{"compound": "IrTe6Cl3", "space_group": "R-3c", "method": "HSE06@PBE", "computed E_g^dir [eV]": 1.915}
{"compound": "KCN", "space_group": "Cc", "system": "at 1 GPa", "method": "DD-PBE0", "computed VBM–CBM gap [eV]": 9.8}
{"compound": "ScInTe2", "space_group": "P-3m1", "method": "SG4", "electronic density of states near the Fermi level (within about 0.2 eV) [states/eV per atom]": 0.182, "Fermi-surface average of v_F [10⁵ m/s]": 5.775}
{"compound": "Ti2BiSb3", "space_group": "Fmm2", "system": "+1% biaxial strain in the (001) plane", "method": "DFT-HSE06", "computed VBM–CBM gap [eV]": 0.0}
{"compound": "ordered AlAs0.25Sb0.75", "space_group": "R3m", "method": "SevenNet-l3i5 (machine-learned potential)", "lowest optical-branch frequency at the BZ center (negative for an imaginary mode) [1/cm]": 39.18}
{"compound": "Sr4Zn3Ga", "space_group": "Pmm2", "method": "DFT-r2SCAN", "bulk modulus B [GPa]": 28}
{"compound": "Zr5Si4", "space_group": "R-3m", "system": "+0.75% biaxial strain in the (0001) plane", "method": "PET-OMAD-S (machine-learned potential)", "strain energy E_s [meV/atom]": 0.721, "average of the two in-plane principal stresses (tension taken as positive) [GPa]": 0.784}
{"compound": "FeTe5", "space_group": "Cmmm", "method": "DFT-r2SCAN", "remark": "doubtful", "V/N [A^3/atom]": 31}
{"compound": "Fe4PtNi", "space_group": "Cmmm", "method": "DFT-r2SCAN", "net spin moment [Bohr magnetons per atom]": 2.1}
{"compound": "C4H11NO2Se", "space_group": "Pmn2_1", "system": "on the lattice of C4H11NO2S", "method": "r2SCAN+rVV10", "direction-averaged hole mass m_h (harmonic mean) [m₀]": 1.326}
{"compound": "B2 TaRu", "space_group": "Pm-3m", "method": "DFT-r2SCAN", "reflectance (589 nm) [%]": 43.33, "real refractive index (589 nm)": 3.776, "k (589 nm)": 1.960, "real refractive index (193 nm)": 1.458}
{"compound": "ZnHgSSe", "space_group": "P3m1", "system": "on the lattice of CdHgSSe", "method": "DFT-HSE06", "computed E_g^dir [eV]": 0.900}
{"compound": "Au2CoSn", "space_group": "F-43m", "method": "DFT-PBEsol", "ΔE_f [eV per atom]": 0.2}
{"compound": "Mn2CuCd", "space_group": "F-43m", "method": "MVS", "net spin moment [Bohr magnetons per atom]": 0.0}
{"compound": "LiSc2BiO6", "space_group": "R3", "method": "HISS", "computed VBM–CBM gap [eV]": 4.7}
{"compound": "Rb2AgTlF6", "space_group": "C2/m", "method": "DFT-HSE06", "unit-cell parameter a [Å]": 11.10, "b-axis lattice constant [Å]": 6.370, "c-axis length [Å]": 6.507, "density [g/cm³]": 5.288, "mean NN distance [Å]": 2.329, "lattice angle β of the conventional cell [°]": 125.4}
{"compound": "ZrWV2C4", "space_group": "C2/m", "method": "PET-OMat-S (machine-learned potential)", "bulk modulus B [GPa]": 249}
{"compound": "ScPd6In2", "space_group": "P-62m", "method": "DFT-HSE06", "computed VBM–CBM gap [eV]": 0.0}
{"compound": "ZnB2SiO6", "space_group": "R-3", "method": "DFT-PBEsol", "remark": "doubtful", "direction-averaged hole mass m_h (harmonic mean) [m₀]": 1.633}
{"compound": "Al5P2AsSb2", "space_group": "Cc", "method": "DFT-PBEsol", "remark": "doubtful: it relaxed to a cell whose proportions differ from the given one's by over 8%", "conduction-band effective mass [m₀]": 0.31}
{"compound": "C6H11F6N2P", "space_group": "P2_1/c", "method": "rVV10", "computed VBM–CBM gap [eV]": 4.7}
{"compound": "W2ZrPd4Ge2Si2", "space_group": "Immm", "method": "DFT-r2SCAN", "ΔE_f [eV per atom]": -0.3}
{"compound": "ScTe4", "space_group": "P4/mcc", "method": "DFT-r2SCAN", "V/N [A^3/atom]": 32}
{"compound": "tungsten digermanide", "space_group": "I4/mmm", "method": "WC", "electronic density of states near the Fermi level (within about 0.2 eV) [states/eV per atom]": 0.290, "Fermi-surface average of v_F [10⁵ m/s]": 4.616}
{"compound": "antifluorite lithium sulphide", "method": "PBEsol+D3", "V/N [A^3/atom]": 15, "experiment": "volume 15.62 Å³/atom (diffraction)"}
{"compound": "Y2Co6Al3B", "space_group": "P-6m2", "system": "on the lattice of Y2Ir6Al3B", "method": "DFT-r2SCAN", "net spin moment [Bohr magnetons per atom]": 0.6}
{"compound": "ordered TiGa0.5Al1.5", "space_group": "R-3m", "method": "DFT-r2SCAN", "computed VBM–CBM gap [eV]": 0.0}
{"compound": "C14H8N2Se3", "space_group": "Pca21", "system": "at 8 GPa", "method": "rVV10", "V/N [A^3/atom]": 9, "experiment": "C14H8N2Se3 (Pca21) at ambient pressure: volume 12.67 Å³/atom (296 K, diffraction)"}
{"compound": "CaCoNiGa2", "space_group": "P4_2/mmc", "system": "on the lattice of CaCoNiSi2", "method": "DFT-r2SCAN", "reflectance (589 nm) [%]": 54.33, "real refractive index (589 nm)": 2.500, "k (589 nm)": 3.106, "real refractive index (193 nm)": 1.632, "k (193 nm)": 1.438}
{"compound": "CrTi3C2N2", "space_group": "P3m1", "system": "on the lattice of CrMo3C2N2", "method": "r2SCAN+rVV10", "electronic density of states near the Fermi level (within about 0.2 eV) [states/eV per atom]": 0.405}
{"compound": "B11 TiAu", "space_group": "P4/nmm", "system": "-0.8% uniaxial strain along [001]", "method": "CHGNet 0.3.0 (machine-learned potential)", "remark": "doubtful: it relaxed to a cell whose proportions differ from the given one's by over 8%", "strain energy E_s [meV/atom]": 0.289, "applied uniaxial stress (σ > 0 for tension) [GPa]": -0.664}
{"compound": "B2 caesium bromide", "system": "-2.4% biaxial strain in the (110) plane, other dimensions held", "method": "vdW-DF2", "conduction-band effective mass [m₀]": 0.31}